orthorhombic Sr<sub>2</sub>Pd<sub>2</sub>Al [Fdd2] by r²SCAN -> Drude plasma frequency 2.4 eV, Fermi-surface rms of the electron group velocity 0.30 ×10⁶ m/s, spin-summed density of states at the Fermi energy 0.63 per eV per atom, electron–phonon coupling constant λ 0.43, λ<sub>tr</sub> 0.44, energy below which phonons contribute 50% of the transport coupling constant λ<sub>tr</sub> 11 meV
AlTiN2 [P4/mmm] by r²SCAN -> Drude plasma frequency 6.0 eV, Fermi-surface rms of the electron group velocity 0.70 ×10⁶ m/s, logarithmic average phonon frequency ω<sub>log</sub> 33 meV, root-mean-square phonon energy ħω_2 weighted by electron–phonon coupling 43 meV, Eliashberg function moment 2∫ω α²F(ω) dω 910 meV², λ-weighted median phonon energy 30 meV
PtSi [I4/mcm] by r²SCAN -> Drude plasma frequency 3.2 eV, Fermi-surface rms of the electron group velocity 0.71 ×10⁶ m/s, logarithmic average phonon frequency ω<sub>log</sub> 13 meV, root-mean-square phonon energy ħω_2 weighted by electron–phonon coupling 26 meV, Eliashberg function moment 2∫ω α²F(ω) dω 120 meV², λ-weighted median phonon energy 11 meV; vs expt.: PtSi (Pnma): plasma energy = 3.69 eV (film, IR ellipsometry)
Dy4Sb3 [I-43d] by r²SCAN -> Drude plasma frequency 2.4 eV, Fermi-surface rms of the electron group velocity 0.25 ×10⁶ m/s, spin-summed density of states at the Fermi energy 0.95 per eV per atom, electron–phonon coupling constant λ 0.57, λ<sub>tr</sub> 0.60, energy below which phonons contribute 50% of the transport coupling constant λ<sub>tr</sub> 9.7 meV
Ta<sub>4</sub>AlC<sub>3</sub> MAX phase by r²SCAN -> Drude plasma frequency 3.5 eV, Fermi-surface rms of the electron group velocity 0.42 ×10⁶ m/s, spin-summed density of states at the Fermi energy 0.34 per eV per atom, electron–phonon coupling constant λ 0.55, λ<sub>tr</sub> 0.57, energy below which phonons contribute 50% of the transport coupling constant λ<sub>tr</sub> 20 meV
anti-CdI2-type Ti<sub>2</sub>O [P-3m1] by r²SCAN -> Drude plasma frequency 3.8 eV, Fermi-surface rms of the electron group velocity 0.47 ×10⁶ m/s, logarithmic average phonon frequency ω<sub>log</sub> 33 meV, root-mean-square phonon energy ħω_2 weighted by electron–phonon coupling 37 meV, Eliashberg function moment 2∫ω α²F(ω) dω 340 meV², λ-weighted median phonon energy 34 meV
orthorhombic LaRu<sub>2</sub>PN [Cmcm] by r²SCAN -> Drude plasma frequency 3.7 eV, Fermi-surface rms of the electron group velocity 0.36 ×10⁶ m/s, logarithmic average phonon frequency ω<sub>log</sub> 18 meV, root-mean-square phonon energy ħω_2 weighted by electron–phonon coupling 26 meV, Eliashberg function moment 2∫ω α²F(ω) dω 560 meV², λ-weighted median phonon energy 16 meV
cubic Y<sub>2</sub>AgIn [Fm-3m] by r²SCAN -> Drude plasma frequency 2.9 eV, Fermi-surface rms of the electron group velocity 0.37 ×10⁶ m/s, spin-summed density of states at the Fermi energy 0.62 per eV per atom, electron–phonon coupling constant λ 0.38, λ<sub>tr</sub> 0.41, energy below which phonons contribute 50% of the transport coupling constant λ<sub>tr</sub> 5.9 meV